Computed values

Crystal; Symmetry; System; Theory; Remark; Result; measured
cubic trilithium bismuthide; -; -; GW (G0W0@PBE); -; computed min. direct gap 1.883 eV; -
Rb2BrI; P4/mmm; on the lattice of Cs2BrI; HSE06@PBE; -; computed min. direct gap 4.029 eV; -
wurtzite-derived magnesium germanium nitride; -; +1% strain applied along the [010] axis; PBE; -; computed min. direct gap 2.818 eV; MgGeN2 (Pna21): band gap = 4.28 eV (film, optical transmittance)
LaYGa2O6; R32; -; HSE06@PBE; -; computed min. direct gap 5.066 eV; -
GaAlSc2O6; Cm, no. 8; -; HSEsol; -; computed min. direct gap 5.716 eV; -
antifluorite dirubidium telluride; Fm-3m, no. 225; -; GW (G0W0@PBE); -; computed min. direct gap 3.637 eV; -
Zn4CdMg3O8; Pm, no. 6; -; r²SCANh; -; computed min. direct gap 2.220 eV; -
strontium titanium trioxide; Amm2, no. 38; using the BaTiO3 cell parameters; GW (G0W0@PBE); -; computed min. direct gap 4.997 eV; unstrained SrTiO3 (Pm-3m): smallest direct gap = 3.74 eV (photoelectrolysis quantum efficiency)
edgarbaileyite (Hg6Si2O7); -; -; HSE06@PBE; -; computed min. direct gap 2.546 eV; -
pyrophanite (manganese metatitanate); R-3, no. 148; -; HSE06; -; "computed min. direct gap 3.191 eV; maximum local spin moment 4.493 μ_B"; ordered moment = 4.529 μB (for Mn, 5 K, neutron powder diffraction)
Al2YLaO6; R32, no. 155; uniaxially strained by +2.4% along [0001], zero transverse strain; LAK; -; computed min. direct gap 5.416 eV; -
Ge3Si5; P3m1, no. 156; strained +1.12% in shear between [1-100] and [0001]; PBEsol; -; computed min. direct gap 0.482 eV; -
AlSc3N4; P-43m, no. 215; -; B3LYP; -; computed min. direct gap 4.097 eV; -
Al2PSb; R3m; -; r²SCAN+D3(BJ); -; computed min. direct gap 0.847 eV; -
barium monosulfide; Fm-3m, no. 225; using the PbS cell parameters; HSE06; -; computed min. direct gap 2.707 eV; unstrained BaS (phase not stated): smallest direct gap = 3.94 eV (2 K, at X)
SnMgSSe; R3m, no. 160; -; revPBE; -; computed min. direct gap 0.758 eV; -
layered hexagonal aluminium nitride; P63/mmc, no. 194; initialized in the P63/mmc phase; GW (G0W0@PBE); -; computed min. direct gap 4.929 eV; AlN (F-43m): smallest direct gap = 5.93 eV (film, spectroscopic ellipsometry)
NbBa2ScO6; P4/mmm, no. 123; (001) plane strained biaxially by +4.5%; B3LYP+D3(BJ)-ATM; -; computed min. direct gap 2.249 eV; -
GeHfO3; Pm-3m; -; PBE0; -; computed min. direct gap 3.580 eV; -
Sn2BiNaO6; P4mm, no. 99; -; PBE0@PBE; -; computed min. direct gap 4.419 eV; -
Pb2SSe; P3m1; -; PBE; -; computed min. direct gap 1.251 eV; PbS0.5Se0.5 (alloy, Fm-3m): band gap = 0.33 eV (300 K)
LaBa2SbO6; R-3, no. 148; -; PBE0@PBE; -; computed min. direct gap 6.427 eV; -
yttrium orthotantalate; Cmmm, no. 65; -; PBE; -; computed min. direct gap 2.833 eV; YTaO4 (C2/c): optical gap = 5.0 eV (single crystal, absorption edge from Tauc plots of polarized transmittance)
Zr2SrBaO6; Pmm2, no. 25; -; GW (G0W0@PBE); -; computed min. direct gap 5.011 eV; -
Ga2SbAsSe3Te3; -; free-standing 2D crystal; HSE06@PBE; -; computed min. direct gap 1.145 eV; -
TiGeSi2N4O2; P1, no. 1; -1% strain applied along the [010] axis; HSEsol; -; computed min. direct gap 4.104 eV; -
Bi2InGaO6; P-6m2; -; PBE; -; computed min. direct gap 1.971 eV; -
MoWS3Se; Cm, no. 8; -; GFN1-xTB (tight binding); doubtful: it relaxed to a cell whose proportions differ from the given one's by over 8%; computed min. direct gap 1.654 eV; -
zinc(II) chloride; -; free-standing 2D crystal; rSCAN; -; computed min. direct gap 5.367 eV; -
TiAl2Ba3O8; Cm, no. 8; (001) plane strained biaxially by +0.5%; PBEsol; -; computed min. direct gap 2.395 eV; -
Cd2MgO3; P-3m1, no. 164; (0001) plane strained biaxially by +2%; GW (G0W0@PBE); -; computed min. direct gap 1.458 eV; -
SnGeSeTe; Pmn21, no. 31; -; HSE06@PBE; -; computed min. direct gap 0.786 eV; -